Simulation summary

CdSb-type ZnSb was studied in hybrid DFT (HSE06), where its calculated Eg^dir equals 0.985 eV.
HfSSe (P2/m) (+0.75% biaxial strain in the (100) plane) was studied in hybrid DFT (HSE06), where its calculated Eg^dir equals 1.470 eV.
PbSrHfZrO6 (F-43m) (on the lattice of BaSrHfZrO6) was studied in HSE06@PBE, where its calculated Eg^dir equals 4.616 eV.
A sheet of indium gallium selenide InGaSe2 was studied in DFT (PBE), where its calculated Eg^dir equals 1.769 eV.
Sc8AlInN10 (P2/m) (+1.5% biaxial strain in the (001) plane) was studied in DFT (LDA), where its calculated Eg^dir equals 0.238 eV.
As measured, unstrained AlAs (zinc blende, F-43m) has a smallest direct gap of 3.03 eV (300 K). Within DFT (PBEsol), wurtzite AlAs (lattice fixed to that of GaAs) is found to have a calculated Eg^dir of 1.760 eV.
Experimentally, SnZnO3 (R-3) has a band gap of 3.7 eV (powder, optical absorption). ilmenite-type SnZnO3 (#148) was studied in DFT (PBEsol), where its calculated Eg^dir equals 1.551 eV.
trigonal gallium aluminum nitride GaAl7N8 (#156) (under 1.5 GPa) was studied in PBE0@PBE, where its calculated Eg^dir equals 5.418 eV.
monoclinic lead mercury zinc selenide Pb6HgZnSe8 (#10) was studied in WC, where its calculated Eg^dir equals 0.676 eV.
Experimentally, CrSe2 (1H (trigonal prismatic) monolayer, P63/mmc) has a band gap of 0.75 eV (monolayer, film, nanostructure, scanning tunneling spectroscopy). CrSe2 (P63/mmc) (+2% biaxial strain in the (0001) plane, other dimensions held) was studied in r²SCAN+rVV10, where its calculated Eg^dir equals 0.680 eV.
Within GW (G0W0@LDA), SnBr4 (P-43m) is found to have a calculated Eg^dir of 3.934 eV.
Within HSE06@PBE, monoclinic calcium tin cadmium oxide CaSn2CdO4 (#6) (under 3 GPa) is found to have a calculated Eg^dir of 1.985 eV.
Within DFT (PBEsol), tetragonal TiZrLaKO6 (#82) is found to have a calculated Eg^dir of 2.665 eV.
Within mBJ, δ-HAlO2 (#31) is found to have a calculated Eg^dir of 7.758 eV.
A sheet of BiSb3Se3Te3 (+3% in-plane uniaxial strain perpendicular to the shortest lattice vector, other dimensions fixed) was studied in DFT (PBEsol), where its calculated Eg^dir equals 0.917 eV.
K2WO4 (C2/m) (+1.6% biaxial strain in the (001) plane) was studied in DFT (r2SCAN), where its calculated Eg^dir equals 5.364 eV.
Within optB88-vdW, magnesite (MgCO3) (#167) is found to have a calculated Eg^dir of 5.441 eV.
monoclinic zirconium bromide ZrBr4 (#13) ((001) in-plane biaxial strain of +3%, no out-of-plane cell relaxation) was studied in HSE06@PBE, where its calculated Eg^dir equals 4.330 eV.
Experimentally, HfO2 (monoclinic, P21/c) has a smallest direct gap of 5.61 eV (powder, 300 K, diffuse reflectance). Within GW (G0W0@PBE), rutile HfO2 (#136) is found to have a calculated Eg^dir of 5.752 eV.
Experiment gives unstrained TiSrO3 (perovskite, Pm-3m) a smallest direct gap of 3.75 eV (ellipsometry). tausonite (TiSrO3) (uniaxial ε_[110] = +1.6%, ε⊥ = 0) was studied in hybrid DFT (HSE06), where its calculated Eg^dir equals 3.523 eV.
Within HSE06@PBE, InGaAl2N4 (P-42m) is found to have a calculated Eg^dir of 2.922 eV.
tetragonal scandium tantalum oxide ScTaO4 (#115) was studied in GW (G0W0@PBE), where its calculated Eg^dir equals 4.085 eV.
Within HSE06@PBE, trigonal Mo2W2S3Se5 (#156) (under biaxial strain of +0.8% in the (0001) plane) is found to have a calculated Eg^dir of 1.531 eV.
monoclinic Al8As7Sb (#6) ((001) in-plane biaxial strain of +2%, no out-of-plane cell relaxation) was studied in HSE06@PBE, where its calculated Eg^dir equals 1.784 eV.
In3GaTe2Se2 (P3m1) was studied in hybrid DFT (HSE06), where its calculated Eg^dir equals 0.879 eV.
Within rVV10, Ga2B2N3As (Pmm2) is found to have a calculated Eg^dir of 1.116 eV.
Within r²SCAN+rVV10, ZrCl4 (P2/c) (+2.4% biaxial strain in the (010) plane) is found to have a calculated Eg^dir of 4.004 eV.
orthorhombic lead titanium tin oxide Pb2TiSnO6 (#25) was studied in LAK, where its calculated Eg^dir equals 2.684 eV.
hexagonal barium tantalum oxide Ba4Ta2O9 (#176) (under biaxial strain of -1.2% in the (0001) plane) was studied in HSEsol, where its calculated Eg^dir equals 5.637 eV.
Within DFT (LDA), orthorhombic H2SeO4 (#19) (uniaxial ε_[010] = +1%, ε⊥ = 0) is found to have a calculated Eg^dir of 3.584 eV.
A sheet of GaInSSe was studied in DFT (LDA), where its calculated Eg^dir equals 2.042 eV.
trigonal yttrium scandium aluminum nitride YScAlN3 (#156) was studied in hybrid DFT (HSE06), where its calculated Eg^dir equals 2.592 eV.